{"formula": "As2 Cd2 K1 Rb1", "sg": "P3̄m1", "xc": "DFT-PBEsol", "polycrystalline shear modulus in the Voigt-Reuss-Hill approximation [GPa]": 17.44, "VRH Young's modulus [GPa]": 43.35, "second-order elastic constant C11 [GPa]": 81.98, "second-order elastic constant C12 [GPa]": 35.65, "second-order elastic constant C13 [GPa]": 8.98, "second-order elastic constant C33 [GPa]": 28.25}
{"formula": "A15 V₃Pd", "case": "tungsten-for-palladium substitution (W_Pd), 1 out of 8", "xc": "r2SCAN+SOC", "density of states within about 0.4 eV of the Fermi energy [states/eV per atom]": 1.137}
{"formula": "B20 PtAl", "sg": "P2₁3", "case": "palladium-for-aluminum substitution (Pd_Al), 1 out of 16", "xc": "DFT-HSE06", "density of states within about 0.4 eV of the Fermi energy [states/eV per atom]": 0.278}
{"formula": "AgBC4N4", "sg": "P-43m", "case": "Al substituting for Ag, 1 in 4", "xc": "DFT-PBEsol", "net spin magnetisation per cell [μ_B]": 2, "largest local magnetic moment (spin contribution) [μ_B]": 0.084}
{"formula": "Mg1 Te4 Zn3", "case": "thin (112̄0)-oriented layer, approximately 11 Å thick", "xc": "DFT-HSE06", "theoretical smallest valence-to-conduction band gap at the same k-point [eV]": 2.977}
{"formula": "Mo1 Si1 V2", "sg": "P4₂/mmc", "case": "chromium-for-vanadium substitution (Cr_V), 1 out of 16", "xc": "SOGGA", "remark": "doubtful: it includes the strain energy of another functional's geometry", "substitution energy E_sub [eV]": 0.2}
{"formula": "Hf2 S3 Te1", "sg": "C2/m", "case": "freestanding sheet, 1 monolayer", "xc": "r2SCAN+D3(BJ)", "theoretical band gap [eV]": 0.3}
{"formula": "Hf6GaBi2", "sg": "P-62m", "case": "(10-10) surface, 13.1 Å film", "xc": "DFT-r2SCAN", "avg. NN distance rNN [Å]": 2.817, "slab thickness d between the centres of the outermost atoms [Å]": 11.33, "smallest interatomic separation [Å]": 2.664}
{"formula": "Ba1 Ni2 Si1", "sg": "R3̄m", "xc": "DFT (LDA)", "remark": "doubtful: it includes the strain energy of another functional's geometry", "formation energy [eV per atom]": -0.5}
{"formula": "CaZrV2O8", "sg": "I-4m2", "case": "(100) surface, 3.5 Å film", "xc": "SG4", "IP [eV]": 7.0}
{"formula": "La1 O6 Sr2 Ta1", "sg": "C2/m", "xc": "DFT-PBEsol", "direction-averaged optical dielectric constant": 4.505, "orientationally averaged refractive index in the long-wavelength limit": 2.123}
{"formula": "S3 Se1 Sn2", "sg": "P3m1", "case": "neutral krypton interstitial defect (Krᵢ), calculated in a cell of 24 atoms", "xc": "r2SCAN+D3(BJ)", "greatest distance moved by any host atom [Å]": 0.519}
{"formula": "PdBiSe", "sg": "P213", "case": "(001) surface, 12.8 Å film", "xc": "DFT-PBEsol", "specific surface energy [J/m²]": 0.6}
{"formula": "Mo2 S3 Se1", "sg": "Pm", "xc": "GW (G0W0 from PBEsol)", "theoretical band gap [eV]": 1.2, "observed": "Mo2 S3 Se1 (alloy, P63/mmc): optical gap 1.79 eV (1 layer, photoluminescence)"}
{"formula": "H5 Mg1 Rb3", "sg": "I4/mcm", "case": "gallium-for-magnesium substitution (Ga_Mg), 1 out of 4", "xc": "DFT-HSE06", "theoretical max. energy gap near EF [eV]": 3.906, "theoretical HOMO-LUMO gap [eV]": 0.000}
{"formula": "Cd1 F6 Mg1 Rb2", "sg": "P4/mmm", "case": "oxygen-for-fluorine substitution (O_F) (next to 2 Cd), 1 out of 18", "xc": "r2SCAN+D3(BJ)-ATM", "substitution energy E_sub [eV]": 3.9}
{"formula": "hafnium triselenide", "sg": "P2₁/m", "case": "magnesium-for-hafnium substitution (Mg_Hf), 1 out of 8", "xc": "rVV10", "a-axis length [Å]": 5.454, "b lattice parameter [Å]": 3.773, "c lattice constant [Å]": 9.634, "average of the 8 shortest interatomic distances from the doping site [Å]": 2.918, "change in average atomic volume [%]": 0.761}
{"formula": "Nb1 O6 Ta2", "sg": "P4₂/mnm", "case": "scandium-for-niobium substitution (Sc_Nb), 1 out of 4", "xc": "DFT-HSE06", "remark": "doubtful: a missing or small moment may come from starting with too little spin, or none", "density of states within about 0.4 eV of the Fermi energy [states/eV per atom]": 0.200}
{"formula": "Mo6 S8 Sr1", "sg": "R3̄", "xc": "DFT-PBEsol", "density of states within about 0.4 eV of the Fermi energy [states/eV per atom]": 0.534}
{"formula": "(112̄0)-oriented As1 Au1 La1 surface", "sg": "P3m1", "case": "11.0 Å thin film", "xc": "DFT-HSE06", "remark": "doubtful: it includes the strain energy of another functional's geometry", "specific surface energy [J/m²]": 0.8}
{"formula": "Al2 Mo1 W1", "sg": "P4mm", "xc": "DFT-r2SCAN", "density of states within about 0.4 eV of the Fermi energy [states/eV per atom]": 0.479}
{"formula": "Cu1 In1 S1 Te1", "sg": "Cc", "case": "phosphorus-for-tellurium substitution (P_Te), 1 out of 8", "xc": "DFT-HSE06", "substitution energy E_sub [eV]": 1.4}
{"formula": "rock salt strontium oxide", "sg": "Fm3̄m", "case": "indium-for-strontium substitution (In_Sr), 1 out of 16", "xc": "AM05", "remark": "doubtful", "net spin magnetisation per cell [μ_B]": 0.410, "largest local magnetic moment (spin contribution) [μ_B]": 0.129}
{"formula": "(110)-oriented Ag1 Cu1 La2 surface", "sg": "P4/mmm", "case": "13.1 Å thin film", "xc": "mBEEF", "remark": "doubtful: it includes the strain energy of another functional's geometry", "specific surface energy [J/m²]": 0.7}